Calculated properties

Q: What does GW (G₀W₀@PBEsol) give for AlB3N4 (Pm) (-2% uniaxial strain along [100])?
A: The calculated smallest direct gap is 4.939 eV.

Task: estimate the PBE result for the indium gallium phosphide In2GaP3 (P3m1, No. 156).
Answer: calculated smallest direct gap 0.423 eV

Task: estimate the HSE06 result for Al2NP (P-4m2, No. 115).
Answer: calculated smallest direct gap 2.550 eV

Task: estimate the HSE06@PBE result for the indium gallium aluminum arsenide InGaAlAs3 (Cm, No. 8) (+1% uniaxial strain parallel to [001]).
Answer: calculated smallest direct gap 1.238 eV

Q: What does r2SCAN give for ordered CsCl0.5Br0.5 (Fm-3m, No. 225)?
A: The calculated smallest direct gap is 5.565 eV.

Task: estimate the HSE06 result for WMoTe4 (P-6m2).
Answer: calculated smallest direct gap 1.449 eV

Task: estimate the r2SCAN result for ordered Cd0.5Zn0.5O (P-6m2, No. 187) (in the MgZnO2 lattice) (remark: doubtful: the gap is so narrow that the bands may be crossed or inverted).
Answer: calculated smallest direct gap 0.568 eV

Q: What does HSE06@PBE give for Mg3SeTe2 (P3m1, No. 156) (+1% (0001) biaxial strain, out-of-plane dimension fixed)?
A: The calculated smallest direct gap is 2.638 eV.

Task: estimate the revTPSS result for α-cristobalite SiO2 (P41212).
Answer: calculated smallest direct gap 5.852 eV
Experimentally, SiO2 (P42/mnm) has an optical gap of 8.75 eV (single crystal, 290 K, optical absorption threshold).

Q: What does PBE+D3(BJ) give for ordered SnSe0.75S1.25 (Cm, No. 8) ((001) plane strained biaxially by +1.5%)?
A: The calculated smallest direct gap is 0.937 eV.
Experimentally, unstrained SnSe0.75S1.25 (alloy, P-3m1) has an optical gap of 1.71 eV (300 K, piezoreflectance).

Task: estimate the TPSS result for the strontium titanium tin oxide Sr3Ti2SnO9 (P4/mmm, No. 123).
Answer: calculated smallest direct gap 2.354 eV

Q: What does PBEsol give for ordered Sc0.5Al0.5N (P3m1, No. 156) (pressure: 15 GPa)?
A: The calculated smallest direct gap is 2.171 eV.

Task: estimate the PBEsol result for Ta2O5 (Pmmn).
Answer: calculated smallest direct gap 2.714 eV
As measured, Ta2O5 (Amm2) has a band gap of 4.0 eV (powder, diffuse reflectance).

Q: What does B3LYP give for the magnesium cadmium zinc oxide MgCd3Zn4O8 (Pm, No. 6) (+2.25% strain along the [001] axis, no transverse cell relaxation)?
A: The calculated smallest direct gap is 2.157 eV.

Q: What does PBEsol give for ordered In0.5Al0.5N (I-42d, No. 122)?
A: The calculated smallest direct gap is 1.369 eV.
Experiment gives In0.5Al0.5N (alloy, wurtzite, P63mc) an optical gap of 2.56 eV (film, sputtered on sapphire, degenerate n-type 10^20-10^21 cm-3, Burstein-Moss shifted).

Q: What does HSE06@PBE give for the strontium cadmium fluoride Sr3CdF8 (Pm-3m, No. 221)?
A: The calculated smallest direct gap is 6.959 eV.

Task: estimate the PBE result for spinel Cr2CdS4 (alternating spin-up and spin-down (001) planes).
Answer: calculated smallest direct gap 1.119 eV

Task: estimate the HSEsol result for the lead tin titanium oxide Pb2SnTiO6 (P4mm, No. 99) ((001) plane strained biaxially by +1%).
Answer: calculated smallest direct gap 3.445 eV

Task: estimate the PBEsol result for GeSi2 (P3m1) (-2% uniaxial strain along [0001]).
Answer: calculated smallest direct gap 0.858 eV

Task: estimate the PBEsol result for InAlPAs (P3m1).
Answer: calculated smallest direct gap 1.166 eV

Task: estimate the HSE06@PBE result for the Ba-Ca-Bi compound BaCa2Bi2 (P-3m1, No. 164).
Answer: calculated smallest direct gap 1.908 eV

Task: estimate the GW (G₀W₀@PBE) result for alpha-GeSe.
Answer: calculated smallest direct gap 1.201 eV
In the lab, GeSe (Pnma) shows a smallest direct gap of 1.15 eV (single crystal, room-temperature absorption).

Q: What does HSE06@PBE give for the lead calcium molybdenum oxide Pb2CaMoO6 (Fm-3m, No. 225)?
A: The calculated smallest direct gap is 3.526 eV.

Q: What does HSE06@PBE give for LaYO3 (P3m1) (+3% uniaxial strain along [11-20])?
A: The calculated smallest direct gap is 6.248 eV.